rVV10 run on Hf2SnTe6 (C2/m) finished: bulk modulus = 29 GPa
r2SCAN run on tetragonal FeCo₂Al₄ (I4/mmm, #139) (remark: doubtful) finished: bulk modulus = 134 GPa
HSE06 run on rhombohedral YNi₄SnAl₂ (R3̄m, #166) finished: bulk modulus = 106 GPa
GFN1-xTB (tight binding) run on Ti3TaC3 (Cmcm) finished: bulk modulus = 239 GPa
r2SCAN+D3(BJ) run on rhombohedral Bi₂S₂Se (R3̄m, #166) finished: bulk modulus = 35 GPa
PBEsol run on hexagonal ZrMn₆GaSn₅ (P6̄m2, #187) finished: bulk modulus = 133 GPa
r2SCAN run on monoclinic lanthanum hafnate (C2/m, #12) finished: bulk modulus = 109 GPa
MACE-MPA-0 (machine-learned potential) run on Y2TiLi6 (P6/mmm) finished: bulk modulus = 30 GPa
vdW-DF2 run on tetragonal KAuH₃ (I4/mmm, #139) finished: bulk modulus = 20 GPa
HSE06 run on orthorhombic Sc₂SnSb (Cmcm, #63) finished: bulk modulus = 73 GPa
EAM (force field) run on monoclinic Co₂PdPt₂ (C2/m, #12) finished: bulk modulus = 241 GPa
SevenNet-l3i5 (machine-learned potential) run on monoclinic Sc₃Zn₂Si₄ (C2/m, #12) finished: bulk modulus = 88 GPa
PBEsol run on ScHfAu4Si2 (Amm2), on the lattice of ScHfPt4Si2 finished: bulk modulus = 231 GPa
PBEsol run on Cd4ZnSTe4 (R3m) finished: bulk modulus = 45 GPa
r2SCAN run on rhombohedral Ba₂SbBr (R3̄m, #166), in the Ba₂BiBr lattice finished: bulk modulus = 20 GPa
PET-OMat-S (machine-learned potential) run on CuCoRhF6 (P312) finished: bulk modulus = 64 GPa
SevenNet-l3i5 (machine-learned potential) run on face-centered cubic palladium finished: bulk modulus = 166 GPa; vs observed: bulk modulus 180 GPa (fcc)
PET-OMat-S (machine-learned potential) run on orthorhombic RuWO₅ (Amm2, #38) finished: bulk modulus = 186 GPa
PBEsol run on orthorhombic FeRu₃ (Pmm2, #25) finished: bulk modulus = 338 GPa
MACE-MPA-0 (machine-learned potential) run on monoclinic ordered Ba₀.₅Ca₀.₅Cu₄As₂ (C2/m, #12) finished: bulk modulus = 52 GPa
r2SCAN run on BaSi4O9 (P-6c2) finished: bulk modulus = 148 GPa
PBEsol+D3 run on tetragonal LiLa₂AuO₂S₂ (P4̄m2, #115) finished: bulk modulus = 83 GPa
PBEsol run on B13C2 (R-3m) finished: bulk modulus = 229 GPa; vs observed: bulk modulus 222 GPa (trigonal boron carbide, ordered, single crystal, 293 K, single-crystal XRD in diamond anvil cell)
r2SCAN run on rhombohedral Sr₂AsI (R3̄m, #166) finished: bulk modulus = 29 GPa
MACE-MPA-0 (machine-learned potential) run on tetragonal ordered TiFeRhAl₀.₅Ga₀.₅ (P4̄m2, #115) finished: bulk modulus = 195 GPa
PET-OMat-S (machine-learned potential) run on tetragonal CoPt₃ (I4/mmm, #139) finished: bulk modulus = 213 GPa
PBEsol run on cubic Ti₆Ga₂O (Fm3̄m, #225) finished: bulk modulus = 149 GPa
PET-OMAD-S (machine-learned potential) run on tetragonal Zr₄GaB (P4/mcc, #124) finished: bulk modulus = 104 GPa
SevenNet-l3i5 (machine-learned potential) run on monoclinic RbCo₃O₆ (C2/m, #12) finished: bulk modulus = 53 GPa
rVV10 run on Ca2MnO3Br (P4/nmm) (remark: not the ground state) finished: bulk modulus = 57 GPa
PBEsol run on monoclinic Mg₂AgGaSeS₃ (Cm, #8) finished: bulk modulus = 61 GPa
PET-OMat-S (machine-learned potential) run on monoclinic Ca₃MgZn₂N₂P₂ (Pm, #6) finished: bulk modulus = 61 GPa